Simulation summary

Within LDA, InLuP2O8 (I-4m2) is found to have a volume of 11.0 Å^3/atom.
Within PBEsol, TiAgNaRb2Se4 (C222) (pressure: 2 GPa) is found to have a volume of 27.9 Å^3/atom.
intermetallic Cu3Ag3Al2 (P-62m) was studied in EAM (force field), where its volume equals 15.6 Å^3/atom.
Within PET-OMAD-S (machine-learned potential), ZnCdMg2Se2S2 (C2) is found to have a volume of 23.8 Å^3/atom.
GaLiSSe (I212121) (under biaxial strain of -1% in the (010) plane) was studied in r2SCAN, where its volume equals 21.4 Å^3/atom.
Within PET-MAD-S 1.6 (machine-learned potential), lithium yttrium rhodium arsenide (LiYRhAs) (F-43m) is found to have a volume of 16.5 Å^3/atom.
brownmillerite Sr2In2O5 (Ima2) (+0.8% uniaxial strain along [100]) was studied in r2SCAN, where its volume equals 15.6 Å^3/atom. When unstrained Sr2In2O5 (Ima2) is measured, the volume is 15.46 Å³/atom (diffraction).
Within PET-MAD-S 1.6+D3(BJ) (machine-learned potential), 1T-HfS2 (P-3m1) (pressure: 4.5 GPa) is found to have a volume of 20.2 Å^3/atom.
Within r2SCAN+rVV10, intermetallic PtCu4 (I4/m) is found to have a volume of 12.2 Å^3/atom.
sodium oxide (NaO) (P63/mmc) (pressure: 1.5 GPa) was studied in SevenNet-0 (machine-learned potential), where its volume equals 12.5 Å^3/atom. In experiments on NaO (P-62m) at ambient pressure, the volume is 12.40 Å³/atom (diffraction).
magnesium cadmium zinc sulfide (MgCdZn3S5) (R3m) was studied in BLYP, where its volume equals 23.4 Å^3/atom.
Within PET-OMat-S (machine-learned potential), scandium telluride (ScTe) (P63/mmc) (under biaxial strain of +1.6% in the (0001) plane) is found to have a volume of 26.0 Å^3/atom. Measurements on unstrained ScTe (P63/mmc) find a volume of 24.71 Å³/atom (293 K, diffraction).
intermetallic Ba6NaCd2In3 (Immm) was studied in N12, where its volume equals 38.3 Å^3/atom.
Within PBEsol, CsCl-type LiPd (Pm-3m) is found to have a volume of 12.7 Å^3/atom. When it is measured, the volume is 13.31 Å³/atom (diffraction).
Within PBEsol0, BaSrCa2Sb2O (I4mm) is found to have a volume of 28.3 Å^3/atom.
Within LDA, Ba2SbH (P4/nmm) is found to have a volume of 29.7 Å^3/atom.
Within rev-vdW-DF2, LiH (R3m) (-4.5% biaxial strain in the (0001) plane) is found to have a volume of 7.5 Å^3/atom. Experiment gives unstrained LiH (Fm-3m) a volume of 8.16 Å³/atom (diffraction).
zirconium palladium arsenide (Zr3Pd4As4) (I-42m) was studied in r2SCAN, where its volume equals 20.3 Å^3/atom.
PbBrI (R-3m) (-1% biaxial strain in the (0001) plane) was studied in LDA, where its volume equals 35.3 Å^3/atom.
calcium lanthanum yttrium oxide (Ca3LaY3O9) (R3) was studied in MACE-MPA-0+D3(BJ) (machine-learned potential), where its volume equals 15.6 Å^3/atom.
Within HSE06, intermetallic Nb4CuAl (I422) is found to have a volume of 16.6 Å^3/atom.
Within r2SCAN, WTaGeSi3 (P4mm) (under biaxial strain of +0.8% in the (100) plane) is found to have a volume of 14.5 Å^3/atom.
Within r2SCAN, Sr2PdLiN (P4/mmm) is found to have a volume of 21.5 Å^3/atom.
intermetallic ScMoCr4 (F-43m) was studied in LDA, where its volume equals 13.0 Å^3/atom.